formula & symmetry & case & functional & remark & volume [Å³/atom] & experiment \\
\hline
Cd2 O1 S1 & P3m1, trigonal & at 1 GPa & r2SCAN & - & 20.2 & - \\
Pb2TiNbO6 & P4/mmm & +1% biaxial strain in the (001) plane & r2SCAN & - & 13.0 & - \\
F6 Li1 Ru1 & P312, trigonal & under biaxial strain of -1.2% in the (0001) plane & HSE06 & - & 12.1 & - \\
NbIr3 & Pm-3m & +2.25% biaxial strain in the (001) plane & SevenNet-l3i5 (machine-learned potential) & - & 15.5 & unstrained NbIr3 (Pm-3m): volume 14.75 Å³/atom (diffraction) \\
orthorhombic SrCuO$_{2}$ & - & at 7.5 GPa & optB88-vdW & - & 13.7 & - \\
Ru3 Sn1 Zr2 & P-3m1, trigonal & - & PET-OMat-S (machine-learned potential) & - & 17.1 & - \\
Ga2 Ge2 La1 & P-3m1, trigonal & - & LDA & - & 21.7 & - \\
Ni1 Pd1 Pt8 & P4/m, tetragonal & under biaxial strain of -1.6% in the (001) plane & HSE06 & doubtful & 14.8 & - \\
ordered Mg$_{0.5}$Cd$_{0.5}$Se & R3m, rhombohedral & -3.6% uniaxial deformation along [0001] & r2SCAN & - & 27.1 & - \\
Ag6 In1 Sn1 & P-6m2, hexagonal & - & r2SCAN & - & 18.6 & - \\
Al1 Ga2 N2 P1 & P3m1, trigonal & - & vdW-DF-cx & - & 13.8 & - \\
ordered Sr$_{0.5}$Ca$_{0.5}$O & P4/mmm, tetragonal & at 6 GPa & r2SCAN-L & - & 14.8 & - \\
As4 Ga3 In2 Sb1 & Cm, monoclinic & - & LDA & - & 25.4 & - \\
TiAuZnSn & Pmmm & - & r2SCAN+SOC & - & 17.3 & - \\
Al2 As2 Ga1 In1 Sb2 & Pm, monoclinic & - & HSE06 & - & 27.3 & - \\
Na3AgTe & P63/m & - & PBEsol & - & 28.8 & - \\
Ba4 S7 Se1 Si2 & P1, triclinic & - & PBEsol & - & 26.4 & - \\
Cd1 Ge2 Sb4 Zn1 & I-4, tetragonal & - & LDA & - & 28.7 & - \\
Hf2 N2 Zr1 & R-3m, rhombohedral & - & optB86b-vdW & - & 14.0 & - \\
Al1 Cu2 Si1 Zn4 & P-6m2, hexagonal & - & SevenNet-l3i5 (machine-learned potential) & - & 14.7 & - \\
Ag1 Hg2 S2 Se2 Tl1 & Cm, monoclinic & - & r2SCAN & - & 27.5 & - \\
kotulskite (palladium monotelluride) & P6$_{3}$/mmc, hexagonal & under biaxial strain of +2.4% in the (10-10) plane & LDA & - & 21.0 & unstrained PdTe (P63/mmc): volume 21.17 Å³/atom (diffraction) \\
As4 Ge2 Mg1 Zn1 & Pc, monoclinic & - & PET-OMat-S (machine-learned potential) & - & 24.6 & - \\
AlB2-type magnesium diboride & P6/mmm, hexagonal & - & PET-MAD-S 1.6 (machine-learned potential) & - & 9.4 & volume 9.68 Å³/atom (diffraction) \\
Be2 Se3 Te1 Zn2 & R3m, rhombohedral & - & PET-OMAD-S (machine-learned potential) & - & 20.9 & - \\
CuAgHgSiSeTe3 & P1 & - & PBEsol & - & 27.4 & - \\
Li2HgSe & Fm-3m & - & vdW-DF & - & 20.1 & - \\
Mg2HgZnS4 & R3m & - & r2SCAN+D3(BJ) & - & 22.3 & - \\
ordered CdSe$_{0.6}$Te$_{0.4}$ & Imm2, orthorhombic & - & PET-OMAD-S (machine-learned potential) & - & 30.4 & - \\
Mg1 Ti1 & P-6m2, hexagonal & - & optB88-vdW & - & 19.3 & - \\
Al6 As2 P1 Sb3 & P3m1, trigonal & under biaxial strain of +1.5% in the (0001) plane & SCAN+rVV10 & - & 26.0 & - \\
Ga3 In3 P4 Sb2 & Cm, monoclinic & under biaxial strain of +1.6% in the (001) plane & CHGNet 0.3.0+D3(BJ) (machine-learned potential) & - & 24.7 & - \\